Calculations on the (311) surface of Cu3Ge (space group Pm-3m) (5.5 Å film) with r²SCAN yield a density of states within about 0.2 eV of the Fermi level of 0.305 states/eV per atom.
With PBEsol, we obtain for the (100) surface plane of Sr-Rh-Ni-Ga compound SrRhNiGa2 (space group I-4m2) (8.2 Å film) a density of states within about 0.2 eV of the Fermi level of 0.566 states/eV per atom.
With HSE06, we obtain for the (010) surface of IrPdSi2 (space group P21/m) (10.5 Å film) a density of states within about 0.2 eV of the Fermi level of 0.241 states/eV per atom.
Calculations on the (101) surface plane of thorium iron germanide (ThFe2Ge2) (space group I4/mmm) (11.3 Å film) with PBEsol yield a density of states within about 0.2 eV of the Fermi level of 0.782 states/eV per atom, a spin polarisation near the Fermi level of -35.21 % and a largest spin moment on one atom of 1.806 μB.
With HSE06, we obtain for the (11-20) surface plane of Au-Cu compound Au3Cu (space group R-3m) (4.3 Å film) a density of states within about 0.2 eV of the Fermi level of 0.234 states/eV per atom.
Calculations on the (101) surface plane of lanthanum chromium phosphide (LaCr2P2) (space group I4/mmm) (3.6 Å film) with rMS-RPBEl yield a density of states within about 0.2 eV of the Fermi level of 0.613 states/eV per atom, a spin polarisation near the Fermi level of 55.01 % and a largest spin moment on one atom of 0.485 μB.
With PBEsol, we obtain for fcc cobalt a density of states within about 0.2 eV of the Fermi level of 1.143 states/eV per atom, a mean Fermi velocity of 3.740 10⁵ m/s, a spin polarisation near the Fermi level of -74.04 % and a largest spin moment on one atom of 1.618 μB. Experimentally, Co (cubic close-packed (fcc), nanocrystalline, Fm-3m) has an ordered moment of 1.8 μB (film, 21.6 nm, for Co, 300 K, SQUID magnetometry).
With HSE06, we obtain for the (100) surface plane of scandium tin oxide (Sc2SnO2) (space group I4/mmm) (7.1 Å film) a density of states within about 0.2 eV of the Fermi level of 0.120 states/eV per atom.